Computed values

We ran DFT (PBEsol) on AlGaAsSb in R3m, #160 (-2% biaxial strain in the (10-10) plane) and found that its lowest Γ-point phonon frequency excluding acoustic modes (imaginary reported as negative) is 46.51 cm-1.

When B6N5P in Cm (+1% biaxial strain in the (010) plane) is calculated with GFN1-xTB (tight binding) (remark: doubtful), the hole effective mass (harmonic mean over directions) is 0.586 m_0.

We ran revTPSS on Mn3IrCu2Al6 in P2/m (at 4.5 GPa) and found that its DOS near EF (about ±0.4 eV) is 0.433 states/eV per atom, its spin polarisation near the Fermi level is -15.92 % and its largest local spin magnetic moment μ_spin is 2.189 Bohr magnetons.

We ran PBE+D3 on B4 magnesia (on the lattice of ZnO) and found that its bulk elastic modulus is 124 GPa. When unstrained MgO (periclase, Fm-3m) is measured, the bulk modulus is 159.9 GPa (single crystal, 298 K, isothermal, ultrasonic interferometry).

When Pt2Gd in Fd-3m, #227 is calculated with WC, the magnetic moment per atom is 0.00 μB/atom. Measurements on it find a saturation moment per atom of 2.26 μB.

We ran DFT (r2SCAN) on AlFeCrSb in P21, #4 (+2% uniaxial strain along [001]) (remark: doubtful: the average over energy may be far from the value at the Fermi level itself, and can even change the other way) and found that its DOS near EF (about ±0.2 eV) is 0.521 states/eV per atom and its spin polarisation near the Fermi level is -16.35 %.

We ran DFT (PBE) on InSc2N3 in I4/mmm, #139 (-0.75% uniaxial strain along [001]) and found that its lattice parameter a is 3.243 Å, its unit-cell edge length c is 13.73 Å, its density is 5.676 g cm⁻³, its average nearest-neighbor distance is 2.231 Å, its minimum distance from Sc to its nearest neighbors is 2.201 Å and its distance from Sc to its farthest first-shell neighbor is 2.307 Å.

We ran DFT (LDA) on BAlSb2 in R3m, #160 and found that its shear modulus (VRH average) is 44.92 GPa, its E_VRH is 111.2 GPa, its elastic modulus C11 is 126.1 GPa, its elastic modulus C12 is 34.45 GPa, its elastic modulus C13 is 36.96 GPa and its elastic modulus C33 is 172.8 GPa.

We ran DFT (PBEsol) on YScGa4N6 in Cm (-1.6% biaxial strain in the (100) plane) and found that its strain energy per atom is 4.640 meV/atom and its ⟨σ∥⟩ (tension positive) is -3.587 GPa.

When lithium arsenide (Li3As) in P63/mmc, #194 is calculated with RPBE+D3, the V/N is 15.5 Å³ per atom. Measurements on Li3As (P63/mmc) find a volume of 16.27 Å³/atom (diffraction).

When CoAuSn8 in C222 is calculated with DFT (PBEsol), the V/N is 23.1 Å³ per atom.

We ran DFT (PBE) on Al2LaCsGe2 in Pmm2, #25 (+1.2% biaxial strain in the (001) plane) and found that its DOS near EF (about ±0.2 eV) is 0.594 states/eV per atom and its ⟨σ∥⟩ (tension positive) is 0.956 GPa.

When BST50 (BaSrTi2O6) in Pm, #6 (at 3 GPa) is calculated with DFT (PBEsol), the distance from Sr to its farthest first-shell neighbor is 2.819 Å and the volume change is -1.976 %.

When cubic SrZrO3 in Pm-3m (at 5 GPa, started as Pmmm) is calculated with MACE-MPA-0 (machine-learned potential), the enthalpy relative to the Pm-3m phase is 0.00 meV/atom.

When NbHfO4 in P-4m2, #115 (-2% biaxial strain in the (001) plane) is calculated with DFT (PBE) (remark: doubtful: the average over energy may be far from the value at the Fermi level itself, and can even change the other way), the DOS near EF (about ±0.2 eV) is 0.683 states/eV per atom.

When SnGaScMgN4 in Pm, #6 (+3.6% biaxial strain in the (100) plane) is calculated with GW (G₀W₀@PBE), the calculated lowest direct bandgap is 1.742 eV.

We ran hybrid DFT (HSE06) on ZrSnBa2O6 in P4/mmm, #123 and found that its calculated lowest direct bandgap is 4.203 eV. Measurements on BaZr0.5Sn0.5O3 (alloy, Pm-3m) find a band gap of 4.2 eV (UV-vis diffuse reflectance at room temperature).

When CrMoSr3O7 in I4mm, #107 is calculated with PBE+U, the V/N is 13.7 Å³ per atom.

When AlGaIn2Sb4 in Pmm2, #25 is calculated with DFT (PBEsol), the shear modulus (VRH average) is 23.96 GPa, the E_VRH is 61.34 GPa, the Poisson's ratio from the Hill-averaged bulk and shear moduli is 0.280, the empirically predicted hardness HV is 3.618 GPa, the speed of sound (longitudinal, polycrystalline) is 3.836 km s⁻¹ and the aggregate shear-wave velocity VS is 2.120 km s⁻¹.

We ran PET-OMat-S (machine-learned potential) on ordered Ag2Sb0.5As0.5 in P4mm, #99 (+3% uniaxial strain along [100]) and found that its strain energy per atom is 2.378 meV/atom and its axial stress under uniaxial loading (tensile positive) is 1.318 GPa.

We ran DFT (r2SCAN) on NaCrSe2 in R-3m and found that its largest local spin magnetic moment μ_spin is 3.182 Bohr magnetons. Experiment gives it an ordered moment of 2.36 μB (for Cr, powder neutron diffraction).

We ran DFT (LDA) on MoNb in Cmmm, #65 (+1.5% shear strain between [010] and [100]) (remark: without LO-TO splitting) and found that its highest phonon wavenumber at q = 0 (without LO–TO splitting) is 257 cm-1.

We ran MACE-MPA-0 (machine-learned potential) on NbTiLaKO6 in F-43m, #216 (at 2.5 GPa) and found that its V/N is 12.6 Å³ per atom.

When D022 Pd3Nb (+2.4% biaxial strain in the (100) plane, other dimensions held) is calculated with DFT (r2SCAN), the DOS near EF (about ±0.2 eV) is 0.479 states/eV per atom, the Fermi velocity averaged over the Fermi surface is 4.572 10⁵ m/s, the strain energy per atom is 23.68 meV/atom and the ⟨σ∥⟩ (tension positive) is 9.811 GPa.

When ZnBe3O4 in Amm2, #38 (+1.5% uniaxial strain along [010]) is calculated with DFT (PBE), the V/N is 8.7 Å³ per atom.

When Y3GaO6 in R3 is calculated with DFT (r2SCAN), the calculated lowest direct bandgap is 5.059 eV. In the lab, Y3GaO6 (Cmc21) shows a band gap of 5.49 eV (powder, UV-visible absorption).

We ran CHGNet 0.3.0 (machine-learned potential) on Cu2CaSrO4 in I4/mmm, #139 (+0.5% biaxial strain in the (001) plane) and found that its strain energy per atom is 0.638 meV/atom and its ⟨σ∥⟩ (tension positive) is 1.578 GPa.

We ran PET-OMat-S (machine-learned potential) on WMoSi4 in P2 (+0.5% biaxial strain in the (100) plane) and found that its V/N is 13.7 Å³ per atom.

We ran PET-OMat-S (machine-learned potential) on InAlAsBi in Pmm2, #25 (remark: without LO-TO splitting) and found that its highest phonon wavenumber at q = 0 (without LO–TO splitting) is 294 cm-1.

When Ni3Co3FeMn in P4mm, #99 (+2% uniaxial strain along [110]) is calculated with MEAM (force field), the strain energy per atom is 2.952 meV/atom and the axial stress under uniaxial loading (tensile positive) is 4.100 GPa.

We ran PET-MAD-S 1.6 (machine-learned potential) on PbCdSSe in P3m1 (-0.5% uniaxial strain along [11-20]) and found that its V/N is 24.9 Å³ per atom.

We ran DFT (LDA) on wurtzite mercuric selenide (on the lattice of CdSe) and found that its lowest Γ-point phonon frequency excluding acoustic modes (imaginary reported as negative) is 24.29 cm-1.